First-principles data

[DFT-r2SCAN] FeThS3 (Cmcm): cell volume per atom = 20 Å^3/atom
[DFT-r2SCAN] LiTl2IrF6 (P-3m1): cell volume per atom = 15 Å^3/atom
[r2SCANh] Mg2SnP2Te (P3): calculated Eg = 1.4 eV
[r2SCAN+rVV10] arsenic(V) fluoride (AsF5) (I4): cell volume per atom = 13 Å^3/atom; vs experiment: AsF5 (P63/mmc): volume 15.42 Å³/atom (diffraction)